Computed values

Task: estimate the SevenNet-l3i5 (machine-learned potential) result for Sr2RhGaN (space group P4/mmm).
Answer: V/N 22.9 A^3/atom

Task: estimate the optB88-vdW result for Ir5Pt3 (space group P4/mmm) (at 7.5 GPa).
Answer: V/N 14.7 A^3/atom

Q: What does TPSS give for tetragonal CaH₂ (space group P4₂/mnm, tetragonal)?
A: The V/N is 15.5 A^3/atom.
When CaH2 (Pnma) is measured, the volume is 12.25 Å³/atom (150 K, diffraction).

Q: What does r²SCAN-L give for ZrRuPdSi2 (space group I-4m2)?
A: The V/N is 15.6 A^3/atom.

Q: What does LDA give for tetragonal FeHf₂MnRu₄ (space group I4/mmm, tetragonal)?
A: The V/N is 14.2 A^3/atom.

Q: What does HISS give for FeCo2In3Ga (space group C2/m) (remark: doubtful)?
A: The V/N is 18.3 A^3/atom.

Task: estimate the r²SCAN+D3(BJ) result for In3Ga3SeS2Te3 (space group P1).
Answer: V/N 28.5 A^3/atom

Task: estimate the rVV10 result for Bi4Se2S (space group R-3m) (at 3 GPa).
Answer: V/N 29.1 A^3/atom

Task: estimate the HSEsol result for rhombohedral Br₂IRb (space group R3̄m, rhombohedral).
Answer: V/N 36.6 A^3/atom

Task: estimate the MACE-MPA-0 (machine-learned potential) result for B2 MnPd (space group Pm-3m) (-1.2% biaxial strain in the (001) plane) (remark: not the ground state).
Answer: V/N 15.2 A^3/atom
As measured, unstrained MnPd (Pm-3m) has a volume of 15.63 Å³/atom (diffraction).

Q: What does PBEsol give for orthorhombic ordered Cd₀.₂Zn₀.₈Se₀.₈Te₀.₂ (space group Imm2, orthorhombic)?
A: The V/N is 24.5 A^3/atom.

Task: estimate the SG4 result for orthorhombic BIn₃P₄ (space group Amm2, orthorhombic).
Answer: V/N 21.3 A^3/atom

Q: What does PBEsol give for zircon-type O₄VY (at 6 GPa)?
A: The V/N is 12.6 A^3/atom.
In the lab, O4VY (I41/amd) at ambient pressure shows a volume of 13.28 Å³/atom (diffraction).

Q: What does PBEsol give for cubic LiNbPtZn (space group F4̄3m, cubic)?
A: The V/N is 14.3 A^3/atom.

Q: What does PET-OMat-S (machine-learned potential) give for cubic Ag₃KSe₄Sn (space group P4̄3m, cubic)?
A: The V/N is 33.2 A^3/atom.

Q: What does CHGNet 0.3.0 (machine-learned potential) give for Ni5Al3 (space group Cmmm) (+2% biaxial strain in the (010) plane) (remark: doubtful: it relaxed to a cell whose proportions differ from the given one's by over 8%)?
A: The V/N is 11.8 A^3/atom.

Q: What does WC give for rhombohedral B₆Ta₂W (space group R3̄m, rhombohedral)?
A: The V/N is 9.0 A^3/atom.

Q: What does HSE06 give for monoclinic ordered BeZn₀.₅Cd₀.₅S₂ (space group Pc, monoclinic)?
A: The V/N is 18.0 A^3/atom.

Q: What does PBEsol give for orthorhombic C₄Ti₃W (space group Pmm2, orthorhombic)?
A: The V/N is 10.5 A^3/atom.

Q: What does LDA give for tetragonal Ni₂ScSi₂ (space group I4/mmm, tetragonal)?
A: The V/N is 13.2 A^3/atom.

Task: estimate the r²SCAN0+SOC result for rhombohedral ordered GaP₀.₂As₀.₂Sb₀.₆ (space group R3m, rhombohedral) (+1.6% biaxial strain in the (10-10) plane).
Answer: V/N 26.0 A^3/atom

Q: What does WC give for cubic Ca₂Si (+3% uniaxial strain along [001])?
A: The V/N is 30.4 A^3/atom.

Task: estimate the PBEsol result for monoclinic Cl₆Ge₂Pb (space group C2/m, monoclinic).
Answer: V/N 35.4 A^3/atom

Q: What does PET-MAD-S 1.6 (machine-learned potential) give for rhombohedral P₂TiY (space group R3̄m, rhombohedral)?
A: The V/N is 18.8 A^3/atom.